How well do first-principles methods describe Fe2(CH4N2S)2(NO)4(S2O3) (P-1)?

Volume: calculated: r2SCAN+rVV10 12.35 Å³/atom | lab: 12.80 Å³/atom (100 K, diffraction)